LaNaO6Ti2 (#123), +2.4% [010] uniaxial strain | rVV10+U | computed band gap E_g 2.54 eV
Zr4Se7S, sheet | PBE | computed band gap E_g 0.87 eV
GaP, constrained to the GaAs lattice | HSEsol | computed band gap E_g 1.72 eV [expt.: unstrained GaP (F-43m): band gap 2.2 eV]
TiMo7 (C2/m), -1% uniaxial strain along [001] | PBEsol | computed band gap E_g 0.00 eV
BiKO6Zr2 (#25) | PBE | computed band gap E_g 3.28 eV
PbSrTi2O6 (Amm2) | HSE06 | computed band gap E_g 3.49 eV [expt.: Pb0.5Sr0.5TiO3 (alloy): optical gap 3.55 eV (film)]
MgN2Sn (#160), constrained to the MgGeN2 lattice | LDA | computed band gap E_g 0.37 eV [expt.: unstrained MgN2Sn (alloy, Fm-3m): band gap 2.3 eV]
As2Te2S (R3m) | HSE06@PBE | computed band gap E_g 0.50 eV